Computed values

According to MACE-MPA-0 (machine-learned potential), SiSn (space group #225) (-0.75% biaxial strain in the (001) plane) has a volume of 22 Å³/atom.

According to PBE+D3(BJ), SbTaBr$_8$ (space group #10) has a density of 4.982 g/cm³, a mean distance to the nearest neighbour of 2.563 Å, a lattice constant a of 6.161 Å, a lattice constant b of 7.597 Å, a lattice constant c of 6.719 Å and a β of the conventional cell of 93.36 °.

At the DFT-LDA level, Ti3MoN2 (space group Imm2) (+0.75% uniaxial strain along [010]) shows a density of states within about 0.2 eV of the Fermi level of 0.690 states/eV per atom, an energy relative to the unstrained cell of 0.715 meV/atom and a uniaxial stress, positive in tension of 2.331 GPa.

According to DFT (PBEsol), PdAs$_2$O$_6$ (space group #162) (on the lattice of NiAs2O6) has a bulk modulus of 247 GPa.

At the PBE+U level, Ba$_2$GdRu$_4$Ge$_{16}$ (space group #139) shows a net magnetic moment of 0.3 μB/atom.

At the PBE+D3(BJ) level, AlB2N3 (space group Imm2) (+2.25% shear strain between [010] and [001]) shows a hole mass (harmonic mean over directions) of 0.757 m_e.

According to SCAN, Hg$_3$Sb (space group #47) (at 4 GPa) has a calculated band gap of 0.0 eV.

At the DFT-LDA level, a nanosheet of GeBiSbTe4 (uniaxially strained by +3% along a shortest lattice vector) shows a calculated smallest direct gap of 0.380 eV.

At the DFT (PBE) level, Sn2GeSi (space group Pmm2) (+1% biaxial strain in the (001) plane) shows a density of states within about 0.2 eV of the Fermi level of 0.053 states/eV per atom.

According to DFT (PBE), InAl$_4$P$_5$ (space group #160) (-0.5% uniaxial strain along [0001]) has a mean electron effective mass of 0.34 m_e.

At the DFT (PBE) level, SrGaAl2Si (space group P-3m1) (-2% uniaxial strain along [1-100]) shows a calculated band gap of 0.0 eV.

At the r2SCAN meta-GGA level, BaAlGeH (space group #156) (-2.25% uniaxial strain along [0001]) shows an energy relative to the unstrained cell of 2.471 meV/atom and a uniaxial stress, positive in tension of -1.474 GPa.

As measured, CaMoO4 (I41/a) has a highest zone-centre phonon of 877 cm⁻¹ (Raman spectroscopy). According to r2SCAN meta-GGA, powellite (CaMoO$_4$) (remark: without LO-TO splitting) has a highest zone-center phonon frequency of 895 cm-1.

According to GW (G0W0 from LDA), Cs$_2$PdC$_2$ (space group #164) (at 1 GPa) has a calculated band gap of 2.4 eV.

According to DFT (PBEsol), CuSe (space group #63) (+1.6% biaxial strain in the (001) plane) (remark: doubtful) has a lattice constant c of 16.65 Å and a strain normal to the (001) plane of -1.013 %.

At the DFT (PBEsol) level, TiNi$_3$ (space group #221) (on the lattice of TiPt3) shows an elastic constant C44 of 45.73 GPa, a largest spin moment on one atom of 0.000 μB, a Poisson's ratio (Hill average) of 0.117, a longitudinal speed of sound in a polycrystal of 3.969 km/s, a transverse speed of sound in a polycrystal of 2.614 km/s and an elastic Debye temperature of 346.9 K.